Calculated properties

Compound & Theory & Polycrystalline shear modulus G [GPa] & Polycrystalline elastic modulus E [GPa] & ν (polycrystalline) & Elastic stiffness coefficient c$_{11}$ [GPa] & Elastic stiffness coefficient c$_{12}$ [GPa] & Elastic stiffness coefficient c$_{13}$ [GPa] & measured \\
\hline
hcp Ho & optB86b-vdW & 27.4 & 68.1 & 0.243 & 76.4 & 22.0 & 27.9 & shear modulus 26.3 GPa (hexagonal), Young's modulus 68.4 GPa (hcp), Poisson's ratio 0.255 (hcp), C11 76.12 GPa (α, hcp, single crystal, 300 K, adiabatic), C12 25.6 GPa (hexagonal, single crystal, 298 K), C13 21 GPa (295 K, measured values compiled by Hearmon) \\
rutile F$_{2}$Mg & LAK & 55.9 & 144 & 0.284 & 149 & 104 & 69.8 & shear modulus 53.9 GPa, Young's modulus 114 GPa (298 K, Irtran 1), Poisson's ratio 0.27 (polycrystal, hot pressed), C11 140.8 GPa (single crystal, 300 K), C12 89.5 GPa (sellaite, single crystal), C13 62 GPa (single crystal) \\